Computed values

We ran HSE06 hybrid DFT on Cu5Zn4Al (P4/mmm) and found that its calculated band gap is 0.00 eV.
We ran rev-vdW-DF2 on Mo3S2Te4 (P3m1) (at 3 GPa) and found that its calculated band gap is 0.00 eV.
When C7H6N2 (#4) (under 0.5 GPa pressure) is calculated with sX-LDA, the calculated band gap is 3.88 eV.
We ran SCAN on lead mercury selenide (Pb3HgSe4) (#1) and found that its calculated band gap is 0.68 eV.
When CO2 (carbon dioxide) (#136) is calculated with DFT-LDA, the calculated band gap is 6.51 eV.
We ran DFT (PBEsol) on Zr2BAs (Cmcm) and found that its calculated band gap is 0.00 eV.
When potassium gold silver telluride (K2AuAgTe2) (#12) is calculated with DFT-LDA, the calculated band gap is 0.80 eV.
When magnesium mercury zinc oxide (MgHg2ZnO4) (#25) (with the lattice vectors of MgCd2ZnO4) is calculated with HSE06+D3(BJ), the calculated band gap is 0.00 eV.
When Hg4 Pb1 S3 Se2 (#107) is calculated with HSEsol, the calculated band gap is 0.00 eV.
We ran HSE06 hybrid DFT on strontium lutetium hafnium oxide (SrLu2HfO6) (#148) (with the lattice vectors of SrLa2HfO6) and found that its calculated band gap is 4.83 eV.
When HgMnBr6 (C2/m) is calculated with HSE06 hybrid DFT, the calculated band gap is 0.55 eV.
We ran MS0 on Ga8Bi4As3Sb (P3m1) and found that its calculated band gap is 0.00 eV.
When calcium osmium bismuth oxide (Ca2OsBiO6) (#148) is calculated with optB88-vdW, the calculated band gap is 0.00 eV.
When the Pd-Au-In compound Pd5AuIn4 (#123) (+1% equibiaxial strain in (100)) is calculated with DFT (PBEsol), the calculated band gap is 0.00 eV.
We ran r2SCAN0 on lutetium indium lead chloride (LuInPbCl6) (#149) and found that its calculated band gap is 5.61 eV.
When GaIn4AsSb4 (R3m) (+1.5% uniaxial strain along [0001], other dimensions held) is calculated with OFR2, the calculated band gap is 0.00 eV.
We ran TASK on Au1 O6 Sb3 (#10) (under 10 GPa pressure) and found that its calculated band gap is 0.89 eV.
We ran HSE06 hybrid DFT on magnesium gallium oxide (Mg2Ga2O5) (#194) and found that its calculated band gap is 4.08 eV.
When NpP (neptunium monophosphide) (#194) is calculated with HSE06 hybrid DFT, the calculated band gap is 0.00 eV.
We ran GW (G0W0@HSE06) on Al2 In3 P3 Sb2 (#44) (uniaxial strain ∥ [100]: -0.5%) and found that its calculated band gap is 1.36 eV.
When Mn1 Si1 Te4 Tl2 (#121) is calculated with MS-B86bl, the calculated band gap is 0.75 eV.
We ran r2SCAN+rVV10 on C5H12Cl2N2Pd (#19) (under 3 GPa pressure) and found that its calculated band gap is 2.35 eV.
We ran evGW0@r2SCAN on rubidium calcium magnesium antimonide (Rb2CaMgSb2) (#115) (uniaxial strain ∥ [001]: +0.5%) and found that its calculated band gap is 2.21 eV.
When cesium potassium iridium oxide (Cs2KIrO6) (#225) is calculated with SOGGA11-X, the calculated band gap is 3.21 eV.
When the Ta-Ag compound Ta3Ag (#223) is calculated with DFT (PBEsol), the calculated band gap is 0.00 eV.
When iron tantalum telluride (FeTaTe3) (#11) (alternating spin-up and spin-down (010) planes) is calculated with r2SCAN+D3(BJ), the calculated band gap is 0.00 eV.
When TlPbBr3 (Pnma) is calculated with r2SCAN meta-GGA, the calculated band gap is 2.85 eV.
When ZrSe2 (zirconium diselenide) (#186) is calculated with HSEsol, the calculated band gap is 1.06 eV. As measured, ZrSe2 (P-3m1) has a band gap of 1.12 eV (single crystal, optical absorption).
When potassium zinc arsenide (KZn4As3) (#123) is calculated with GW (G0W0@HSE06), the calculated band gap is 1.00 eV.
We ran DFT (PBEsol) on tungsten niobium vanadium carbide (WNbV2C3) (#160) and found that its calculated band gap is 0.00 eV.
When the Ga-Ni-Al compound GaNi2Al (#225) is calculated with r2SCAN meta-GGA, the calculated band gap is 0.00 eV.
We ran HISS on α-vanadia and found that its calculated band gap is 4.08 eV. In the lab, it shows a band gap of 2.1 eV.